Ni6RuZn (I41/amd), (103) surface / r2SCAN meta-GGA / surface formation energy 2.21 J/m2
La8Ti7IrNb7WO48 (P1) / r2SCANh / calculated band gap including spin-orbit coupling 1.77 eV / crystal density 5.95 g cm⁻³ / decomposition energy ΔE_d (compound minus competing phases) 12 meV per atom
Sc2O3 (Pbcn, No. 60) / r2SCAN meta-GGA / shear modulus 94 GPa / modulus of elasticity in tension 242 GPa; vs experiment: Sc2O3 (Ia-3): shear modulus = 90.5 GPa (on a polycrystal), Young's modulus = 221 GPa
IrBa4 (I41/amd, No. 141) / r2SCAN+rVV10 / atomic volume 46.8 Å3/atom